Computed values

* Hg₃Se₄Te₂Zn₃ (Cm, #8): DFT-PBEsol volume 27.3 Å³/atom
* GeIn₂N₄Zn (I4̄2m, #121): HISS volume 13.1 Å³/atom
* ordered Cd₀.₅Mg₀.₅S (Pmn2₁, #31), -1.2% uniaxial strain parallel to [001]: r2SCAN-L volume 23.8 Å³/atom
* B₂O₆PtSr (R3̄, #148), at p = 2 GPa: PET-MAD-S 1.6 (machine-learned potential) volume 11.4 Å³/atom
* InGa6N7 (R3m): DFT (r2SCAN) volume 11.9 Å³/atom
* KNaPRb (F4̄3m, #216): MACE-MPA-0 (machine-learned potential) volume 28.2 Å³/atom
* ordered SiSe₁.₅S₀.₅ (C2, #5): DFT (r2SCAN) volume 25.4 Å³/atom
* CsLiSe (P6̄m2, #187): DFT (r2SCAN) volume 31.0 Å³/atom
* AlNi₂Ta (Fm3̄m, #225): DFT (LDA) volume 12.6 Å³/atom
* GaNPSb (P3m1, #156): hybrid DFT (HSE06) volume 18.8 Å³/atom
* Ni₅PTe₂ (I4/mmm, #139): rVV10 volume 16.9 Å³/atom
* chalcopyrite In₀.₅Ga₀.₅Sb: r2SCAN+SOC volume 31.9 Å³/atom
* ordered Cs₀.₅Rb₁.₅Se (P4̄m2, #115): r2SCAN-L volume 44.5 Å³/atom
* Mo4Al3Pt (Cmm2): r2SCAN+SOC volume 15.2 Å³/atom
* Br₅Cs₂ITh (I4mm, #107), -1.6% uniaxial strain parallel to [100]: PBE0 volume 43.7 Å³/atom
* AgSi₃Sr (I4mm, #107), ε_biax = -1.2% in the (110) plane: r2SCAN-L volume 19.7 Å³/atom
* MgO₆Zn₅ (P3̄m1, #164), +0.5% uniaxial strain parallel to [0001]: mBEEF volume 9.9 Å³/atom
* Si₂TiW (P4mm, #99): AM05 volume 14.1 Å³/atom
* LuZnAsO (R-3m): r2SCAN+D3(BJ) volume 16.4 Å³/atom
* AgPt₃ (P4/mmm, #123): hybrid DFT (HSE06) volume 15.7 Å³/atom [observed: AgPt3 (Pm-3m): volume = 14.83 Å³/atom (diffraction)]
* CuV (Cmmm, #65): DFT-PBEsol volume 12.3 Å³/atom
* AlO₆RuSr₂ (Fm3̄m, #225), ε_biax = +1% in the (001) plane: MS1 (remark: not the ground state) volume 11.7 Å³/atom
* Cd₄Hg₂STe₅ (P3m1, #156): PET-OMAD-S (machine-learned potential) volume 32.8 Å³/atom
* AgAsCl₆Cs (C2, #5): hybrid DFT (HSE06) volume 34.7 Å³/atom